First-principles data

HSE06@PBE gives MoSSe in P-6m2 a computed band-gap energy of 1.18 eV. In experiments on MoSSe (Janus 1H monolayer, P3m1), the optical gap is 1.75 eV (monolayer, 77 K, photoluminescence). PBE predicts that Bi2LuAlO6 in P4/mmm has a V/N of 13.1 Å³ per atom. r2SCAN+D3(BJ) predicts that silver aluminum oxide in I4mm (at a pressure of 8 GPa) has a density of electronic states g(E) within roughly 0.2 eV on either side of the Fermi level of 0.179 states/eV per atom and an average v_F of 3.201 10⁵ m/s. PBEsol gives CaP2Zn2 in P-3m1 (under biaxial strain of +3% in the (10-10) plane) (remark: without LO-TO splitting) a highest-frequency Γ mode without LO–TO splitting of 288 cm⁻¹. PET-OMAD-S (machine-learned potential) gives orthorhombic zinc dichloride (under uniaxial strain of -1.6% in the [010] direction) a V/N of 25.4 Å³ per atom. Experimentally, unstrained ZnCl2 (P21/c) has a volume of 25.10 Å³/atom (diffraction). Stillinger-Weber (force field) gives Cd2HgS3 in P3m1 a V/N of 24.9 Å³ per atom. PBE gives MoO4Ta in P21/c a V/N of 11.0 Å³ per atom. MACE-MPA-0 (machine-learned potential) predicts that Ba2S6SnZr in P4/mmm has a C44 of 21.97 GPa. PBEsol gives rock-salt PbSe in Fm-3m a cell parameter a of 6.104 angstrom, a ρ of 8.360 g cm⁻³, a mean nearest-neighbor separation of 3.052 angstrom, a shortest Se–neighbor distance in the first coordination shell of 3.052 angstrom and a longest Se–neighbour distance in the first coordination sphere of 3.052 angstrom. Experimentally, PbSe (Fm-3m) has a = 6.13 Å (cubic) and a density of 8.284 g/cm³ (clausthalite, single crystal). PBE gives Ba2BiO6Ta in R-3 a computed smallest direct gap of 2.505 eV. When Ba2BiO6Ta (R-3) is measured, the band gap is 3.2 eV (film, 40 nm, optical absorption). CHGNet 0.3.0 (machine-learned potential) gives K2Te in Fm-3m a V/N of 47.0 Å³ per atom. In experiments on K2Te (Fm-3m), the volume is 45.15 Å³/atom (diffraction). PET-OMat-S (machine-learned potential) predicts that AuPd3Sn4 in C2/m (remark: without LO-TO splitting) has a highest-frequency Γ mode without LO–TO splitting of 188 cm⁻¹. PET-OMAD-S (machine-learned potential) predicts that Ag5CuSn2 in Pmm2 has a lowest zone-center optical phonon frequency (negative if imaginary) of 21.41 cm⁻¹. PBE gives CoSb9Tb4 in C2/m a cell parameter a of 23.72 angstrom, a unit cell dimension b of 4.106 angstrom, a lattice constant c of 15.30 angstrom and a β (conventional cell) of 97.70 °. PBE gives Al6As5P in Pm a hole effective mass (harmonic mean over directions) of 0.259 m_e. LDA predicts that Ba3BiNaO6 in R-3c has a hole effective mass (harmonic mean over directions) of 1.961 m_e. PBEsol gives AlCoFeNi in P4mm a V/N of 11.3 Å³ per atom. r2SCAN predicts that a freestanding sheet of S2Te2VW (ε_biax = +3% in plane) has a net magnetic moment μ of 0.08 μ_B/atom. PBE predicts that ordered K0.8Na0.2Cl in Immm (at a pressure of 4 GPa) has a H − H(I4/m) of -0.250 meV/atom. PBEsol predicts that Al2Mg in Fd-3m (under biaxial strain of -0.75% in the (001) plane) has a V/N of 18.4 Å³ per atom. PBE+D3(BJ) predicts that zinc-blende ZnO has a G_Hill of 38.28 GPa, a Hill-averaged Young's modulus of 105.1 GPa, a C11 of 161.6 GPa, a C12 of 124.9 GPa and a C44 of 62.37 GPa. As measured, ZnO (P63mc) has a shear modulus of 45.6 GPa (polycrystal, 298 K, density 5700 kg/m3, read from graph) and a Young's modulus of 127 GPa. PBE gives BaBiCaO6Y in F-43m a ρ of 5.969 g cm⁻³, a mean nearest-neighbor separation of 2.298 angstrom, a cell parameter a of 8.598 angstrom and an average nearest-neighbor distance at the 6-coordinate Bi site of 2.099 angstrom. PBE predicts that B27 iron monoboride (under biaxial strain of -2.4% in the (100) plane) has a net magnetic moment μ of 0.59 μ_B/atom. Experimentally, unstrained FeB (FeB type, Pnma) has a saturation moment per atom of 0.56 μB (bulk magnetic measurements). PET-OMat-S (machine-learned potential) gives Al2BiO6Sc in R3 a V/N of 10.7 Å³ per atom. HSEsol gives As2Cl2SnV in P2/m (at a pressure of 2 GPa) a net magnetic moment μ of 0.24 μ_B/atom. HSE06@PBE predicts that a freestanding sheet of In3SSe2 (ε_biax = +1.5% in plane) has a computed smallest direct gap of 2.093 eV. PBE predicts that Co2Pt3Si10 in I4/mmm has a density of electronic states g(E) within roughly 0.4 eV on either side of the Fermi level of 0.193 states/eV per atom. PBEsol gives B2 MgSc in Pm-3m a V/N of 22.6 Å³ per atom. PET-OMat-S (machine-learned potential) gives Nb5C6 in P63/mcm a bulk modulus of 235 GPa. PBE gives AlAsGaSb in R3m (remark: without LO-TO splitting) a highest-frequency Γ mode without LO–TO splitting of 311 cm⁻¹. PBE predicts that RuCuAl in F-43m (-1.5% biaxial strain in the (111) plane) has a V/N of 15.1 Å³ per atom. PET-OMat-S (machine-learned potential) gives ZrNiAuIn in P4mm a V/N of 18.7 Å³ per atom.